DFT results

compound & symmetry & case & functional & remark & result & experimental value \\
\hline
Ge$_{3}$STe$_{2}$ & P1 & P-for-S substitution (P$_{\mathrm{S}}$) (site 2 of 2), 1 in 8 & WC & - & computed maximum gap around the Fermi energy 0.239 eV; computed highest occupied to lowest unoccupied eigenvalue gap 0.000 eV & - \\
MgAl2Se4 & I-4 & - & DFT-HSE06 & - & computed maximum gap around the Fermi energy 3.723 eV; computed highest occupied to lowest unoccupied eigenvalue gap 3.723 eV & - \\
W2CrTeO12 & P1 & - & GW (G0W0@r2SCAN) & - & computed maximum gap around the Fermi energy 3.715 eV; computed highest occupied to lowest unoccupied eigenvalue gap 3.715 eV & - \\
X2-Sc2SiO5 & C2/c & - & TASK & - & computed maximum gap around the Fermi energy 5.780 eV; computed highest occupied to lowest unoccupied eigenvalue gap 5.780 eV & - \\
beta′-MoO$_{3}$ & P2$_{1}$/c & Au-for-Mo substitution (Au$_{\mathrm{Mo}}$) (6-fold site), 1 in 8 & DFT-r2SCAN & - & computed maximum gap around the Fermi energy 0.636 eV; computed highest occupied to lowest unoccupied eigenvalue gap 0.636 eV & undoped MoO3 (orthorhombic layered, Pnma): band gap 3.0 eV \\
K$_{2}$CdAsH & P2$_{1}$/m & neutral O interstitial (O$_{\mathrm{i}}$), 30-atom cell & DD-RSH-CAM & - & computed maximum gap around the Fermi energy 2.100 eV; computed highest occupied to lowest unoccupied eigenvalue gap 2.100 eV & - \\
rock-salt ScN & Fm$\bar{3}$m & La-for-Sc substitution (La$_{\mathrm{Sc}}$), 1 in 16 & HISS+SOC & - & computed maximum gap around the Fermi energy 1.431 eV; computed highest occupied to lowest unoccupied eigenvalue gap 1.431 eV & undoped ScN (Fm-3m): band gap 0.9 eV \\
rhombohedral BiFeO$_{3}$ & R3c & Y-for-Bi substitution (Y$_{\mathrm{Bi}}$), 1 in 8 & DFT-HSE06 & - & computed maximum gap around the Fermi energy 3.401 eV; computed highest occupied to lowest unoccupied eigenvalue gap 3.401 eV; total spin moment m$_{s}$ of the cell 0.000 μB; largest local magnetic moment (spin contribution) 4.093 μB & - \\
Gd3InO6 & Cmc21 & Hg substituting for In, 1 in 4 & DFT-PBEsol & - & computed maximum gap around the Fermi energy 1.882 eV; computed highest occupied to lowest unoccupied eigenvalue gap 0.000 eV & - \\
tetragonal YSF & - & As-for-S substitution (As$_{\mathrm{S}}$), 1 in 8 & r2SCAN+rVV10 & doubtful & computed maximum gap around the Fermi energy 0.444 eV & - \\
In$_{3}$Ga$_{2}$Al$_{3}$N$_{8}$ & Cmm2 & Ge-for-Ga substitution (Ge$_{\mathrm{Ga}}$) (site 2 of 2), 1 in 4 & DFT-PBEsol & - & computed maximum gap around the Fermi energy 0.990 eV; computed highest occupied to lowest unoccupied eigenvalue gap 0.000 eV & - \\
AgCuS & Cmcm & P-for-S substitution (P$_{\mathrm{S}}$), 1 in 8 & DFT-HSE06 & - & computed maximum gap around the Fermi energy 0.511 eV; computed highest occupied to lowest unoccupied eigenvalue gap 0.000 eV & undoped AgCuS (room-temperature orthorhombic (beta), Cmc21): band gap 0.9 eV (optical diffuse reflectance) \\
Al$_{4}$P$_{2}$AsSb & Amm2 & neutral As vacancy (V$_{\mathrm{As}}$), 32-atom cell & r2SCAN+D3(BJ) & - & computed maximum gap around the Fermi energy 0.333 eV; computed highest occupied to lowest unoccupied eigenvalue gap 0.333 eV & - \\
wolframite-type ScTaO$_{4}$ & - & Ag-for-Sc substitution (Ag$_{\mathrm{Sc}}$), 1 in 4 & DFT-r2SCAN & - & computed maximum gap around the Fermi energy 2.925 eV; computed highest occupied to lowest unoccupied eigenvalue gap 0.525 eV & - \\
CsRbK$_{2}$Cl$_{4}$ & P2/m & - & DFT-r2SCAN & - & computed maximum gap around the Fermi energy 5.547 eV; computed highest occupied to lowest unoccupied eigenvalue gap 5.547 eV & - \\
2H-GaP & - & B-for-Ga substitution (B$_{\mathrm{Ga}}$), 1 in 18 & HSEsol & - & computed maximum gap around the Fermi energy 2.010 eV; computed highest occupied to lowest unoccupied eigenvalue gap 2.010 eV & GaP (P63mc): band gap 2.19 eV (nanostructure, film, 10 K, photoluminescence excitation) \\